When CuBS₂ (space group #122) (-0.8% biaxial strain in the (100) plane) is calculated with DFT-PBEsol, the volume is 13.7 Å³/atom.
We ran DFT-PBEsol on V₅W₄ (space group #164) and found that its volume is 14.1 Å³/atom.
When Ca₂CuWO₆ (space group #12) is calculated with DFT-r2SCAN, the volume is 11.9 Å³/atom.
When Sc3PSe2 (space group C2/c) is calculated with MACE-MPA-0 (machine-learned potential), the volume is 19.9 Å³/atom.
When ZrSe₂ (space group #166) is calculated with r²SCAN+D3(BJ), the volume is 26.2 Å³/atom.
When CuAuInAlTe₄ (space group #82) (+0.8% biaxial strain in the (110) plane) is calculated with HISS, the volume is 30.2 Å³/atom.
We ran DFT-PBEsol on Li2USe3 (space group C2/m) and found that its volume is 21.5 Å³/atom.
We ran DFT-PBEsol on CsMnI₃ (space group #221) and found that its volume is 36.9 Å³/atom. In experiments on CsMnI3 (P63/mmc), the volume is 40.42 Å³/atom (diffraction).
We ran DFT-HSE06 on MgCd₂Zn₂O₅ (space group #8) and found that its volume is 13.5 Å³/atom.
We ran MACE-MPA-0 (machine-learned potential) on Co₂AuAl₄ (space group #44) (remark: doubtful: it relaxed to a cell whose proportions differ from the given one's by over 8%) and found that its volume is 13.8 Å³/atom.
When Hf₅Tl₂N₃ (space group #166) is calculated with PET-MAD-S 1.6 (machine-learned potential), the volume is 15.9 Å³/atom.
We ran DFT-PBEsol on 51R-SiC (+3.6% uniaxial strain along [0001]) and found that its volume is 10.7 Å³/atom. Experimentally, unstrained SiC (51-layer polytype, R3m) has a volume of 10.34 Å³/atom (diffraction).
We ran rSCAN on Ag2Se (space group Pn-3m) and found that its volume is 30.0 Å³/atom. As measured, Ag2Se (P212121) has a volume of 19.80 Å³/atom (diffraction).
We ran DFT-r2SCAN on Fr2NaLiS2 (space group P-4m2) and found that its volume is 29.5 Å³/atom.
When Mg₂La₂Pt₃ (space group #166) is calculated with DFT-r2SCAN, the volume is 22.8 Å³/atom.
When NbMo5N3 (space group P3m1) is calculated with DFT-HSE06, the volume is 12.0 Å³/atom.
When NbAlCo (space group #194) is calculated with DFT-r2SCAN, the volume is 14.1 Å³/atom.
We ran DFT-PBEsol on MnPd₂PtNi₄ (space group #123) and found that its volume is 12.4 Å³/atom.
When NaCl-type SnS (at 4.5 GPa) is calculated with DFT-PBEsol, the volume is 22.2 Å³/atom. Experimentally, SnS (Fm-3m) at ambient pressure has a volume of 24.39 Å³/atom (diffraction).
We ran PET-OMat-S (machine-learned potential) on Pt₄In (space group #74) and found that its volume is 16.7 Å³/atom.
We ran DFT-r2SCAN on V₂PdAuS₄ (space group #149) (+0.5% uniaxial strain along [0001]) and found that its volume is 16.4 Å³/atom.
We ran r²SCAN+rVV10 on BP (space group P63/mmc) and found that its volume is 17.5 Å³/atom. Experiment gives BP (F-43m) a volume of 11.68 Å³/atom (diffraction).
When MgHgZn₂Te₂Se₂ (space group #1) is calculated with DFT-r2SCAN, the volume is 28.1 Å³/atom.
When Sc₂In₃BN₆ (space group #156) is calculated with DFT-r2SCAN, the volume is 11.1 Å³/atom.
We ran HSE12+SOC on CoPdGeSi₃ (space group #160) and found that its volume is 14.4 Å³/atom.
We ran vdW-DF-cx on C₁₄H₁₀Cl₄FeO₂S₇ (space group #2) (at 4 GPa) and found that its volume is 11.7 Å³/atom. In the lab, C14H10Cl4FeO2S7 (P-1) at ambient pressure shows a volume of 14.71 Å³/atom (296 K, diffraction).
We ran DFT-HSE06 on Cs₄RbKAs₂ (space group #187) and found that its volume is 46.0 Å³/atom.
We ran DFT-PBEsol on CuCd₂GaTe₄ (space group #31) and found that its volume is 30.3 Å³/atom.
When PdPtBi2O8 (space group P2/m) (-1% biaxial strain in the (100) plane) is calculated with PET-OMAD-S (machine-learned potential), the volume is 12.8 Å³/atom.
We ran PET-OMat-S (machine-learned potential) on Gd3S2F4 (space group I4/mmm) (-1.5% uniaxial strain along [001]) and found that its volume is 16.8 Å³/atom.
When In₃Ga₄Sb₃As₄ (space group #160) (-2% biaxial strain in the (10-10) plane) is calculated with DFT-r2SCAN, the volume is 27.2 Å³/atom.
We ran MACE-MPA-0 (machine-learned potential) on Cd5HgO6 (space group C2/m) and found that its volume is 13.9 Å³/atom.